[RPBE] cubic perovskite calcium stannate: average volume per atom = 14.0 A^3/atom; vs experimental value: volume = 12.28 Å³/atom (diffraction)